First-principles data

crystal & symmetry & case & lab value & method & remark & result \\
\hline
InGa2PAs2 & #156 & (11-20)-oriented surface, thickness t = 4.0 Å & - & PET-OMAD-S+D3(BJ) (machine-learned potential) & - & E_surf 0.76 J m-2 \\
AlB2P3 & #156 & substitutional silicon impurity at the aluminum site, 1/4 substitution & - & DFT (PBE) & - & cell parameter a 3.387 Å; unit-cell edge length c 8.636 Å; ⟨d⟩ from the doped site to its 4 NNs 2.238 Å; change in cell volume per atom -1.759 % \\
CdB2H8 & #102 & - & - & WC & - & computed E_g 3.57 eV \\
SnSi2Ge3 & #31 & (100)-oriented surface, 8.2 Å thick hydrogen-passivated film & - & DFT (PBE) & - & surface energy referenced to the bulk and molecular H2 0.247 J m-2 \\
GaAl2As3 & Imm2 & (100) surface, 4.0 Å film & - & hybrid DFT (HSE06) & - & computed smallest direct gap 2.712 eV \\
Y2Sc2AlInN6 & #5 & - & - & DFT (PBE) & - & average distance from In to its 6 nearest neighbors 2.404 Å; average distance from Al to its 6 nearest neighbors 2.232 Å \\
LiBiCl4 & C2/m & sheet, 2 layers & - & PBE0@PBE & - & computed smallest direct gap 4.779 eV \\
Sb6STe8 & #12 & isolated sheet, 2 monolayers & - & PBE+D3(BJ) & - & ionization potential (IP) 4.75 eV \\
Li2Si & #166 & neutral lithium vacancy (11-fold site), supercell size: 24 atoms & - & DFT (PBE) & - & DOS near E_F (about ±0.4 eV) 0.181 states/eV per atom \\
Bi2O2Se (bismuth oxyselenide) & #139 & (101)-oriented surface, thickness t = 11.1 Å & - & HSE06@PBE & - & electron affinity (EA) 2.99 eV \\
Si4C3Ge & P-4m2 & neutral Si-on-Ge antisite, 32-atom cell & - & r2SCAN+SOC & - & DOS near E_F (about ±0.4 eV) 0.138 states/eV per atom \\
Mg6Sb3As & #8 & - & - & DFT (PBE) & doubtful: the gap is so narrow that the bands may be inverted & electron effective mass 0.20 m₀ \\
Ni3TeO6 (trinickel tellurate) & #146 & substitutional gallium impurity at the nickel site (site 3 of 3), 1/12 substitution & - & DFT (PBEsol) & doubtful: the moment doesn't fit the electron count, so bands are partly filled on this k-mesh & total spin moment per cell 5.474 μ_B; highest spin moment of any atom 1.424 μ_B \\
ScAlO3 & R3c & neutral Sc vacancy, 40-atom cell & - & HSE06+D3(BJ) & - & computed widest band gap in the vicinity of the Fermi level 4.908 eV; computed highest occupied to lowest unoccupied eigenvalue gap 0.534 eV; total spin moment per cell 3 μ_B; highest spin moment of any atom 0.611 μ_B \\
WMoN & #74 & (110)-oriented surface, thickness t = 4.5 Å & - & MACE-MPA-0 (machine-learned potential) & - & E_surf 2.30 J m-2 \\
Na4O12IBr3 & #146 & - & - & DFT (PBEsol) & - & average volume per atom 15.1 Å³ per atom \\
TiGeO4 & #65 & neutral titanium vacancy, 24-atom host supercell, chemical potentials taken from the elemental phases & - & LAK & doubtful: it includes the strain energy of another functional's geometry & formation enthalpy 16.05 eV \\
Cu2O (dicopper oxide) & #224 & (111)-oriented surface, thickness t = 10.0 Å & - & DFT (PBE) & - & E_surf 0.74 J m-2 \\
GeSSe & P3m1 & sheet, 1 layer & - & DFT-LDA & doubtful & vacuum work function 5.82 eV \\
HfNiSi2 & #31 & (100)-oriented surface, thickness t = 3.9 Å & - & PET-OMat-S (machine-learned potential) & - & E_surf 1.39 J m-2 \\
Sr2PdO3 & #71 & (010)-oriented surface, thickness t = 7.9 Å & - & hybrid DFT (HSE06) & - & electron affinity (EA) 2.66 eV \\
Pd & Fm-3m & - & Poisson's ratio = 0.39 (fcc, 298 K, annealed), longitudinal speed of sound = 4.57 km/s (ultrasonic), transverse speed of sound = 2.005 km/s (cubic, 0 K), Debye temperature = 274 K (compiled low-temperature limit) & DFT (PBEsol) & - & direction-averaged ρλ 4.084 10⁻¹⁶ Ω m²; VRH Poisson's ratio 0.385; polycrystalline longitudinal sound velocity 4.741 km s⁻¹; shear sound speed (polycrystalline) 2.053 km s⁻¹; θ_D^el 283.0 K \\
InSb (indium monoantimonide) & - & thin (100)-oriented layer, ~8 Å thick, outermost Sb replaced by As & - & DFT (PBE) & - & vacuum work function 4.23 eV \\
WMoGeSi3 & #99 & neutral molybdenum vacancy, supercell size: 24 atoms & - & DFT (PBE) & - & DOS near E_F (about ±0.4 eV) 0.221 states/eV per atom \\
Cd3SeTe2 & #156 & - & - & DFT (PBE) & - & cell parameter a 4.585 Å; unit-cell edge length c 11.22 Å; density 5.459 g cm⁻³; average nearest-neighbour interatomic distance 2.773 Å; shortest interatomic distance d_min 2.686 Å \\
SiGe & Cm & - & Si0.5Ge0.5 (alloy, amorphous): optical gap = 1.45 eV (film, hydrogenated a-Si,Ge:H, about 50 at.% Ge, glow discharge, Tauc plot) & DFT (PBE) & - & computed widest band gap in the vicinity of the Fermi level 0.497 eV; computed highest occupied to lowest unoccupied eigenvalue gap 0.497 eV \\
HfTiS2Se2 & #10 & isolated sheet, 1L & - & rVV10 & - & electron affinity (EA) 5.57 eV \\
C54 titanium digermanide & - & - & - & DFT (PBEsol) & - & DOS near E_F (about ±0.2 eV) 0.358 states/eV per atom \\
Pd2GeSi & #26 & - & - & DFT (PBE) & - & lowest zone-centre optic mode frequency (negative when imaginary) 84.74 cm⁻¹ \\
rock-salt SrSe & Fm-3m & Cl substituting for Se, 1 in 16 & - & DFT (PBE) & doubtful: it includes the strain energy of another functional's geometry & substitutional energy 0.61 eV \\
NbSeTe & #156 & neutral niobium self-interstitial, 36-atom host supercell, chemical potentials taken from the elemental phases & - & PBE+D3(BJ) & - & formation enthalpy -1.10 eV \\
TaNbP2 & Pc & - & - & DFT (PBEsol) & - & cell parameter a 4.690 Å; cell parameter along the b axis 4.690 Å; unit-cell edge length c 6.113 Å; β (conventional cell) 112.6 deg \\